Ag₂CuAlTe₄ (No. 82) by DFT (r2SCAN) => cell volume per atom 29.2 Å3/atom
wurtzite ZnSe (No. 186), -0.75% uniaxial strain along [1-100] by DFT (r2SCAN) => cell volume per atom 22.7 Å3/atom [experiment: unstrained ZnSe (P63mc): volume 22.39 Å³/atom (diffraction)]